DD-r2SCANH with spin-orbit coupling gives Rb₂SeCl₄ (#139) a calculated band gap of 5.11 eV. r2SCAN+rVV10 gives CuSi₂P₃ (#9) a calculated band gap of 0.49 eV. HSE06 predicts that Ga₁₁InSi₃₆C₃₆N₁₂ (#8) has a calculated band gap of 3.57 eV. r²SCAN predicts that β-AlLuB₄ has a calculated band gap of 0.00 eV. In experiments on Hg2TeBr3 (P21/c), the band gap is 2.03 eV (optical absorption edge). r2SCAN+D4 predicts that Hg₂TeBr₃ (#14) has a calculated band gap of 2.16 eV. r²SCAN gives LaMgNi2Pb2 (P-3m1) a calculated band gap of 0.00 eV. HSE06 predicts that tetragonal BaO₂ (#139) has a calculated band gap of 3.84 eV. HSE06 predicts that MgPtF₆ (magnesium platinum fluoride) (#148) has a calculated band gap of 4.73 eV. r²SCAN predicts that FeMn₃ScYGe₄ (#25) has a calculated band gap of 0.00 eV. HSE06 predicts that HgTa₂O₆ (mercury tantalum oxide) (#60) has a calculated band gap of 4.57 eV. B3LYP gives In₇Zn₈PdP₈S₈ (#160) a calculated band gap of 0.00 eV. r²SCAN predicts that the Mg-Ag compound MgAg₅ (#189) has a calculated band gap of 0.00 eV. HSE06 gives Ca₅V₃O₁₂ (calcium vanadium oxide) (#62) a calculated band gap of 0.00 eV. HSE06+D3 predicts that Li₂CdSnTe₄ (lithium cadmium tin telluride) (#121) has a calculated band gap of 1.67 eV. Experimentally, Ga4As3P (alloy, F-43m) has a band gap of 1.72 eV (film, photoluminescence). HSE06 gives Ga₄As₃P (#215) a calculated band gap of 1.67 eV. HSE06 gives CaV₃O₈ (calcium vanadium oxide) (#12) a calculated band gap of 2.42 eV. r²SCAN gives YHfN₂ (yttrium hafnium nitride) (#141) a calculated band gap of 0.00 eV. HSE06+D3 predicts that Sr₂Bi₂S₅ (strontium bismuth sulfide) (#164) has a calculated band gap of 1.69 eV. When As2Se3 (P21/c) is measured, the band gap is 1.8 eV. HSE06 predicts that alpha-As₂Se₃ has a calculated band gap of 1.98 eV. HSE06 gives HfMoSb₄ (hafnium molybdenum antimonide) (#8) a calculated band gap of 0.00 eV. In experiments on SiO2 (P3121), the band gap is 9.0 eV (quartz, approximate). r²SCAN gives low quartz (SiO₂) a calculated band gap of 6.60 eV. HSE06 gives NaCa₃RuO₆ (sodium calcium ruthenium oxide) (#167) a calculated band gap of 2.83 eV. DD-r2SCANH with spin-orbit coupling predicts that In₂CdSiN₄ (#121) has a calculated band gap of 1.78 eV. Experimentally, In2HgS4 (Fd-3m) has a band gap of 2.0 eV (spinel). DD-RSH-CAM with spin-orbit coupling gives spinel In₂HgS₄ a calculated band gap of 1.67 eV. r2SCAN+rVV10 predicts that Sn2Se5 (P1) has a calculated band gap of 0.00 eV. an optimally tuned hybrid predicts that X2-Sc2SiO5 (C2/c) has a calculated band gap of 7.49 eV. G0W0 with spin-orbit coupling gives Ga7Te10 (R32) a calculated band gap of 1.73 eV. r²SCAN gives Hf24FeGe15 (Imm2) a calculated band gap of 0.00 eV. HSE06 predicts that Li₃ScCl₆ (lithium scandium chloride) (#5) has a calculated band gap of 5.54 eV. HSE06 gives InSiS₃ (#162) a calculated band gap of 2.11 eV. r²SCAN predicts that spinel Rh₂CdO₄ has a calculated band gap of 1.25 eV. r2SCANh gives ReGa₂₆As₂₇ (rhenium gallium arsenide) (#216) a calculated band gap of 0.94 eV.